DFT results

We ran GGA-PBE on Cu3S2Se (P3m1, no. 156) and found that its cell volume per atom is 18.7 Å³ per atom.

When cubic SrRuO3 (Pm-3m) is calculated with GGA-PBEsol, the cell volume per atom is 11.9 Å³ per atom. When SrRuO3 (Pnma) is measured, the volume is 12.08 Å³/atom (diffraction).

When Co2PdSi6 (Immm) is calculated with GGA-PBE, the cell volume per atom is 13.9 Å³ per atom.

When ThRh2 (P63/mmc) (at 3 GPa) is calculated with r²SCAN, the cell volume per atom is 18.6 Å³ per atom. Measurements on ThRh2 (P63/mmc) at ambient pressure find a volume of 18.09 Å³/atom (diffraction).

When tantalum vanadium oxide (TaVO5) (P2/m, no. 10) (biaxially strained by +3% in the (001) plane) is calculated with PET-MAD-S 1.6 (machine-learned potential) (remark: doubtful: it relaxed to a cell whose proportions differ from the given one's by over 8%), the cell volume per atom is 16.4 Å³ per atom. When unstrained TaVO5 (Pnma) is measured, the volume is 16.19 Å³/atom (diffraction).

We ran GGA-PBEsol on indium gallium nitride (InGa5N6) (Cm, no. 8) (biaxially strained by -1% in the (001) plane) and found that its cell volume per atom is 11.8 Å³ per atom.

We ran SevenNet-0 (machine-learned potential) on wurtzite ZnSe (P63mc) and found that its cell volume per atom is 23.7 Å³ per atom. When it is measured, the volume is 22.39 Å³/atom (diffraction).

We ran GGA-PBE on MnNiAg2 intermetallic (P4/mmm, no. 123) and found that its cell volume per atom is 15.4 Å³ per atom.

When Si8C5Ge3 (Pm, no. 6) (at 10 GPa) is calculated with GGA-PBEsol, the cell volume per atom is 12.6 Å³ per atom.

We ran r²SCAN+rVV10 on ordered Zr0.5Ti0.5S2 (P4/nbm, no. 125) (Pban starting model) and found that its cell volume per atom is 19.6 Å³ per atom.

We ran MS2 on wurtzite GaSb (P63mc) and found that its cell volume per atom is 28.5 Å³ per atom.

We ran GGA-PBE on titanium nitride and found that its cell volume per atom is 9.6 Å³ per atom. In the lab, it shows a volume of 9.49 Å³/atom (diffraction).